DFT results

Calculations on MnFe$_{2}$In intermetallic (P4/mmm) with r2SCAN yield a total magnetic moment per atom of 2.19 μ_B/atom.
With HSE12s, we obtain for SrPbO3 (I4/mcm) a computed band gap E$_{g}$ of 1.04 eV. In the lab, SrPbO3 (Pnma) shows a band gap of 1.76 eV (optical).
With HSE12s, we obtain for BaTeF$_{6}$ (C2) a computed band gap E$_{g}$ of 6.11 eV.
With PBEsol, we obtain for AgTlGeF$_{6}$ (F$\bar{4}$3m) (remark: without LO-TO splitting) a top zone-centre optical mode of 571 1/cm.